DFT results

Q: What does optB86b-vdW give for K substituting for Ti in C54 TiSi2 (space group Fddd) (25% K)?
A: The density of states within about 0.4 eV of the Fermi energy is 0.518 states/eV per atom.

Q: What does DFT (r2SCAN) give for Al₅Cu₄Fe₂In₃ (space group C2, monoclinic)?
A: The magnetization M is 0.25 Bohr magnetons per atom.

Task: estimate the DFT (LDA) result for the (001) AlY surface (space group Cmcm, orthorhombic) (8.8 Å thin film).
Answer: electron work function 3.66 eV

Task: estimate the DFT (LDA) result for a thin (100)-oriented layer of NbNi₈ (≈11-Å-thick layer, film plane {110} in the underlying cubic frame, outermost Ni exchanged for Co).
Answer: electron work function 4.42 eV

Q: What does DFT-PBEsol give for a neutral indium-on-lanthanum antisite defect (site 3 of 5) in AlInLa₁₄ (space group P4/mmm, tetragonal) (32 atoms per supercell)?
A: The density of states within about 0.4 eV of the Fermi energy is 1.345 states/eV per atom.

Q: What does DFT (LDA) give for the (101) RbSbSr surface (space group P4/nmm, tetragonal) (9.3 Å thin film) (remark: doubtful: it includes the strain energy of another functional's geometry)?
A: The surface energy σ is 0.35 J/m2.

Q: What does PET-OMAD-S (machine-learned potential) give for the (100) InPRh₂ surface (space group Pmmn, orthorhombic) (5.3 Å thin film)?
A: The surface energy σ is 1.52 J/m2.

Task: estimate the DFT (r2SCAN) result for NiO₆PtSr₃ (space group R-3c, rhombohedral).
Answer: lattice constant a 9.580 Å and cell parameter along the c axis 11.20 Å
In the lab, NiO6PtSr3 (R-3c) shows a = 9.589, c = 11.2 Å (K4CdCl6-type, hexagonal setting, 300 K, powder X-ray diffraction).

Task: estimate the HSE12s result for the (100) surface of MnAuZn2 (space group I-4m2) (4.0 Å film).
Answer: calculated VBM–CBM gap 0.00 eV

Q: What does DFT (r2SCAN) give for a substitutional lead impurity at the gallium site in AgBaGaGe₂ (space group I-4m2, tetragonal) (1 of 5 replaced)?
A: The density of states within about 0.4 eV of the Fermi energy is 0.293 states/eV per atom.

Q: What does DFT (r2SCAN) give for AgCo₃Ir₂ (space group Pmm2, orthorhombic)?
A: The calculated VBM–CBM gap is 0.00 eV.

Task: estimate the DFT (r2SCAN) result for a neutral N vacancy (next to 2 Al) in InAl2N3 (space group Imm2) (54-atom cell).
Answer: maximum host-atom displacement 0.190 Å